- cubic Ag2O in Pn-3m: PBE+D3(BJ) volume 18.1 Å³ per atom; vs measured: volume 17.50 Å³/atom (diffraction)
- orthorhombic ZnSiN2 in Pna21, at 10 GPa: DFT (LDA) volume 9.6 Å³ per atom
- Cu₃Al₂ in C2/m, #12, +1% biaxial strain in the (001) plane: PET-OMat-S (machine-learned potential) volume 13.1 Å³ per atom
- Hg₄S₂SeTe in P3m1, #156, P3m1 order with 20% unlike pairs: DFT (PBEsol) volume 28.6 Å³ per atom
- PbMnCl₆ in Pmma, #51: DFT (LDA) volume 23.6 Å³ per atom
- CaMgS₂ in R3̄m, #166: MACE-MPA-0 (machine-learned potential) volume 20.5 Å³ per atom
- ordered Si₃.₅Ge₀.₅C₃ in R3m, #160, at 2 GPa: r²SCAN+rVV10 volume 11.7 Å³ per atom
- zero-dimensional perovskite Cs₄PbI₆: PW91 volume 54.4 Å³ per atom
- ferroelectric LiTaO₃, +1.5% uniaxial strain along [11-20]: DFT (PBE) volume 10.9 Å³ per atom; vs measured: unstrained LiTaO3 (R3c): volume 10.56 Å³/atom (diffraction)
- hcp Nb: PET-OMat-S (machine-learned potential) volume 18.9 Å³ per atom; vs measured: Nb (Im-3m): volume 18.56 Å³/atom (diffraction)
- NbMoS2Se2 in P3m1, -0.8% biaxial strain in the (0001) plane: GFN1-xTB (tight binding) volume 17.7 Å³ per atom
- InGaPAs in R3m, #160, +0.5% biaxial strain in the (0001) plane: DFT (PBEsol) volume 24.2 Å³ per atom
- YCd₄PO₄ in P4/mmm, #123: DFT (PBE) volume 16.9 Å³ per atom
- CsLiTa₂O₆ in Fm3̄m, #225: DFT (PBEsol) volume 13.0 Å³ per atom
- cubic LaAlO₃ in Pm3̄m, #221, +3% uniaxial strain along [001]: WC volume 11.0 Å³ per atom; vs measured: unstrained LaAlO3 (Pm-3m): volume 11.11 Å³/atom (diffraction)
- ordered Hf₀.₂₅Zr₀.₇₅O₂ in P4̄2m, #111: DFT (PBEsol) volume 11.0 Å³ per atom
- MnCoTi₂O₆ in R3, #146: PET-OMat-S (machine-learned potential) (remark: not the ground state) volume 10.9 Å³ per atom
- L10 NiFe in P4/mmm, #123: DFT (LDA) volume 10.3 Å³ per atom; vs measured: volume 11.49 Å³/atom (diffraction)
- NbSb₂ in C2/m, #12, -3.6% biaxial strain in the (010) plane: PET-OMAD-S (machine-learned potential) volume 21.4 Å³ per atom; vs measured: unstrained NbSb2 (C2/m): volume 22.25 Å³/atom (130 K, diffraction)
- SnGe₄Si in P3m1, #156, -1.5% biaxial strain in the (11-20) plane: DFT (PBE) volume 24.7 Å³ per atom
- AlBN2 in Pmma: DFT (LDA) volume 11.2 Å³ per atom
- WMo₂VSe₈ in P6̄m2, #187, +0.5% biaxial strain in the (0001) plane: PBE+D3(BJ) volume 19.8 Å³ per atom
- AlB2-type WB₂ in P6/mmm, #191: DFT (r2SCAN) volume 8.8 Å³ per atom; vs measured: volume 8.03 Å³/atom (diffraction)
- rock-salt InN in Fm3̄m, #225: DFT (r2SCAN) volume 12.6 Å³ per atom; vs measured: InN (P63mc): volume 15.39 Å³/atom (diffraction)